Computed values

Task: estimate the LMBJ result for C6H4F8N2O6 (P-1) (at 1 GPa).
Answer: theoretical minimum vertical band gap 6.382 eV

Task: estimate the DFT (PBEsol) result for CoAg5 (P4/mmm, #123) (remark: doubtful).
Answer: magnetocrystalline anisotropy energy (positive for an easy axis) 0.025 meV atom⁻¹ and K_u 0.259 MJ/m³

Q: What does r2SCAN meta-GGA give for SnBi2Se2Te2 (Imm2, #44)?
A: The volumetric mass density is 6.828 g/cm3, the mean distance to the closest neighbouring atom is 2.840 angstrom, the a-axis length is 6.067 angstrom, the b lattice parameter is 6.158 angstrom, the unit-cell edge length c is 12.36 angstrom and the d_avg (Bi site to first-shell neighbours) is 3.017 angstrom.

Q: What does PET-OMat-S (machine-learned potential) give for Zr2TiWSi4 (Pm, #6) (under biaxial strain of +2.25% in the (001) plane)?
A: The volume per atom is 16 A^3/atom.

Task: estimate the WC result for Pt2NiAl3 (P-4m2, #115) (at 4 gigapascals).
Answer: average DOS within approximately ±0.2 eV of the Fermi level 0.496 states/eV per atom

Q: What does MVS give for ZrMnIr (Imma, #74)?
A: The theoretical energy band gap is 0.0 eV.

Q: What does DFT-LDA give for Ti2FeN (P6_3/mmc, #194)?
A: The average DOS within approximately ±0.2 eV of the Fermi level is 0.567 states/eV per atom, the max. atomic spin moment m_s is 0.000 μ_B and the spin polarization P close to the Fermi level is 7.58 %.

Q: What does HSE06+D3 give for C6N4 (P2_1/c, #14) (at 4 gigapascals)?
A: The theoretical minimum vertical band gap is 2.785 eV.

Task: estimate the r2SCAN meta-GGA result for Ba2Mn2O5 (P4/mmm, #123) (remark: not the ground state).
Answer: average DOS within approximately ±0.2 eV of the Fermi level 0.209 states/eV per atom, spin polarization P close to the Fermi level 93.96 % and max. atomic spin moment m_s 3.444 μ_B

Task: estimate the PET-OMAD-S (machine-learned potential) result for Ca3PtCu (P2_1/m, #11).
Answer: G_H 18.80 GPa, E_Hill 48.86 GPa, ν (Hill average) 0.300, v_L (polycrystal) 3.575 km s⁻¹, transverse sound velocity v_t of the polycrystalline aggregate 1.911 km s⁻¹ and Debye temperature from elastic constants 219.0 K

Q: What does HSE06 hybrid DFT give for CoCu2In3 (P-3m1, #164)?
A: The average DOS within approximately ±0.2 eV of the Fermi level is 0.255 states/eV per atom.

Task: estimate the HSE06 hybrid DFT result for Nb3Mo2Ru (Cmmm, #65) (under biaxial strain of +1.5% in the (001) plane).
Answer: theoretical energy band gap 0.0 eV

Q: What does r2SCAN meta-GGA give for alpha-Ta2C?
A: The volumetric mass density is 14.99 g/cm3, the mean distance to the closest neighbouring atom is 2.189 angstrom, the a-axis length is 3.110 angstrom, the unit-cell edge length c is 4.943 angstrom and the mean distance d_avg of the 3 nearest atoms from the Ta site is 2.189 angstrom.
In the lab, it shows a density of 15.1 g/cm³ (298 K) and a = 3.104, c = 4.941 Å (Mo2C type, pseudohexagonal).

Task: estimate the TPSS result for Cd7HgS6Se2 (P3m1, #156).
Answer: reciprocal of the direction-averaged inverse hole effective mass 0.255 m_e

Task: estimate the HSE06 hybrid DFT result for Ti3Ni2Si3Ge (Cm, #8) (lattice parameters set to Hf3Ni2Si3Ge values).
Answer: average DOS within approximately ±0.2 eV of the Fermi level 0.397 states/eV per atom

Task: estimate the DFT (PBEsol) result for Cr3GaHfSe8 (R3m) (spins parallel).
Answer: volume per atom 22 A^3/atom

Task: estimate the DFT (PBEsol) result for CuMnO2 (P-1, #2) (under biaxial strain of +2% in the (001) plane, other dimensions fixed).
Answer: magnetic moment per atom 0.0 Bohr magnetons per atom

Q: What does r2SCAN meta-GGA give for TiMo6Cr (Cmmm, #65)?
A: The average DOS within approximately ±0.2 eV of the Fermi level is 0.466 states/eV per atom.

Q: What does DFT-LDA give for MgMnSe2 (P4/mmm) (at 5 GPa) (remark: not the ground state)?
A: The magnetic moment per atom is 1.0 Bohr magnetons per atom.

Task: estimate the mBEEF result for NbAg3 (Fm-3m).
Answer: average DOS within approximately ±0.2 eV of the Fermi level 0.436 states/eV per atom and mean Fermi velocity ⟨v_F⟩ 4.051 10⁵ m/s

Task: estimate the PET-MAD-S 1.6 (machine-learned potential) result for α-quartz GeO2.
Answer: G_H 26.21 GPa, E_Hill 64.19 GPa, c11 58.18 GPa, c12 22.44 GPa, c13 23.65 GPa and c33 106.1 GPa
In experiments on it, the C11 is 64 GPa (single crystal, Brillouin scattering), the C12 is 25.1 GPa (single crystal, Brillouin scattering), the C13 is 32 GPa (single crystal, Brillouin scattering) and the C33 is 118 GPa (single crystal, Brillouin scattering). In experiments on GeO2 (amorphous), the shear modulus is 18 GPa and the Young's modulus is 43 GPa.

Q: What does SevenNet-l3i5 (machine-learned potential) give for PdNi2Au2In (P3m1, #156)?
A: The G_H is 22.76 GPa, the E_Hill is 64.94 GPa, the c11 is 195.4 GPa, the c12 is 141.7 GPa, the c13 is 103.3 GPa and the c33 is 236.9 GPa.

Q: What does MACE-MPA-0 (machine-learned potential) give for KNa2PO4 (I-42m, #121)?
A: The volume per atom is 15 A^3/atom.

Task: estimate the r2SCAN meta-GGA result for Cu2SrSnSe4 (I-42m, #121).
Answer: volume per atom 25 A^3/atom

Task: estimate the rev-vdW-DF2 result for S8O (Pca2_1, #29).
Answer: electron effective mass 2.09 m_e

Task: estimate the DFT (PBEsol) result for Ga2AlAs3 (Cm, #8).
Answer: electron effective mass 0.05 m_e

Task: estimate the SCAN+rVV10 result for Pt6Ga8Si (R-3, #148).
Answer: theoretical energy band gap 0.0 eV

Task: estimate the HSE06 hybrid DFT result for NaAg2AlF6 (Fm-3m, #225).
Answer: a-axis length 8.000 angstrom, volumetric mass density 4.925 g/cm3 and mean distance to the closest neighbouring atom 2.050 angstrom

Task: estimate the HSE06+D3 result for Xe (Im-3m, #229).
Answer: volume per atom 73 A^3/atom

Q: What does DFT (PBEsol) give for Cu2MnGeS4 (I-42m, #121) (under biaxial strain of +1% in the (001) plane)?
A: The theoretical energy band gap is 0.0 eV.
When unstrained Cu2MnGeS4 (orthorhombic wurtz-stannite, Pmn21) is measured, the band gap is 2.21 eV (powder, diffuse reflectance UV-vis-NIR).

Q: What does HSE06 hybrid DFT give for NbGaF3 (Pm-3m, #221)?
A: The average DOS within approximately ±0.2 eV of the Fermi level is 1.041 states/eV per atom.

Task: estimate the PET-OMAD-S (machine-learned potential) result for rock-salt TaC (Fm-3m).
Answer: B_0 307 GPa
Experimentally, it has a bulk modulus of 283 GPa (rock salt, single crystal, from measured single-crystal elastic constants).